{"formula": "kochkarite (PbBi4Te7)", "sg": "P-3m1", "case": "-0.75% biaxial strain in the (0001) plane", "xc": "PBE+D3(BJ)", "volume [Å³/atom]": 33.2}
{"formula": "Al2YLaO6", "sg": "P3m1, no. 156", "xc": "PBEsol", "volume [Å³/atom]": 11.8}
{"formula": "ZrSi (zirconium monosilicide)", "sg": "Cmmm, no. 65", "xc": "MS2", "density of states within about 0.2 eV of the Fermi level [states/eV per atom]": 0.427, "mean Fermi velocity [10⁵ m/s]": 4.608}
{"formula": "CuCoAl2", "sg": "P4/mmm", "xc": "PBEsol", "volume [Å³/atom]": 12.0}
{"formula": "orthorhombic tridymite (SiO2)", "sg": "C2221", "case": "+2% biaxial strain in the (100) plane", "lab value": "unstrained SiO2 (C2221): volume = 15.08 Å³/atom (diffraction)", "xc": "BKS (force field)", "volume [Å³/atom]": 15.6}
{"formula": "Rb5Hg3", "sg": "P3m1", "xc": "RPBE", "formation energy [eV/atom]": -0.02}
{"formula": "KGdIr2Se6", "sg": "P4/mmm", "case": "+2.4% biaxial strain in the (001) plane, other dimensions held", "xc": "PET-OMat-S (machine-learned potential)", "mean in-plane stress, positive in tension [GPa]": 3.338}
{"formula": "Rh2Ir", "sg": "P-3m1, no. 164", "case": "-0.8% (0001) biaxial strain", "xc": "PBE", "calculated band gap [eV]": 0.00}
{"formula": "Al6MoTi", "sg": "C2/m, no. 12", "xc": "PET-OMat-S (machine-learned potential)", "shear modulus (Hill average) [GPa]": 88.73, "Young's modulus (Hill average) [GPa]": 213.8, "Poisson's ratio (Hill average)": 0.205, "longitudinal speed of sound in a polycrystal [km/s]": 7.621, "transverse speed of sound in a polycrystal [km/s]": 4.643, "elastic Debye temperature [K]": 613.5}
{"formula": "WSSe", "sg": "P-3m1", "case": "-0.75% uniaxial strain along [11-20]", "xc": "GFN1-xTB (tight binding)", "lowest optical phonon at the zone centre (negative if imaginary) [cm⁻¹]": 23.06}
{"formula": "ZnSiN2 (zinc silicon nitride)", "sg": "P3m1, no. 156", "case": "-0.75% (0001) biaxial strain", "xc": "vdW-DF-cx", "remark": "without LO-TO splitting", "highest zone-center phonon [cm-1]": 1005}
{"formula": "SnCdO2", "sg": "P21/m, no. 11", "case": "cell parameters taken from PbSnO2", "xc": "rev-vdW-DF2", "mean distance to the nearest neighbour [Å]": 2.167, "mean distance from the Cd site to its 4 nearest neighbours [Å]": 2.241}
{"formula": "AlCuC2O6", "sg": "R-3, no. 148", "case": "-0.75% (0001) biaxial strain", "xc": "PBEsol", "remark": "without LO-TO splitting", "highest zone-center phonon [cm-1]": 1421}
{"formula": "SnSiO4", "sg": "Ima2, no. 46", "xc": "r2SCAN", "calculated smallest direct gap [eV]": 2.945}
{"formula": "PbSb2Se2Te2", "case": "2D slab", "xc": "PBE", "remark": "doubtful", "electron affinity [eV]": 5.36}
{"formula": "soda niter (sodium nitrate)", "case": "-0.75% (11-20) biaxial strain", "lab value": "unstrained NaNO3 (R-3c): volume = 12.69 Å³/atom (diffraction)", "xc": "PET-OMAD-S (machine-learned potential)", "volume [Å³/atom]": 12.4}
{"formula": "Al2PSb", "sg": "R3m, no. 160", "case": "under an applied pressure of 2 GPa", "xc": "PBE+D3(BJ)", "lowest optical phonon at the zone centre (negative if imaginary) [cm⁻¹]": 64.97}
{"formula": "fluorite-type cobalt disilicide", "lab value": "volume = 12.87 Å³/atom (diffraction)", "xc": "LAK", "volume [Å³/atom]": 12.7}
{"formula": "ZrMoIr2Si2", "sg": "Pmc21", "case": "at 8 GPa", "xc": "PBE", "density of states within about 0.4 eV of the Fermi level [states/eV per atom]": 0.487}
{"formula": "Ti2ZrPb3O9", "sg": "P4/mmm, no. 123", "xc": "PBEsol", "formation energy [eV/atom]": -2.38}
{"formula": "hexagonal close-packed palladium", "xc": "WC+SOC", "density of states within about 0.2 eV of the Fermi level [states/eV per atom]": 2.250}
{"formula": "byströmite (magnesium antimonate)", "xc": "PBE", "remark": "without LO-TO splitting", "highest zone-center phonon [cm-1]": 746}
{"formula": "Mo3WS8", "sg": "Cm, no. 8", "xc": "PBE+D3(BJ)", "lattice constant a [Å]": 12.13, "lattice constant b [Å]": 3.153, "lattice constant c [Å]": 10.93, "density [g/cm³]": 5.852, "mean distance to the nearest neighbour [Å]": 2.399, "β of the conventional cell [°]": 98.64}
{"formula": "TiCrCO", "sg": "Cm, no. 8", "case": "cell parameters taken from CrTiCN", "xc": "PBEsol", "magnetic moment [μB/atom]": 0.00}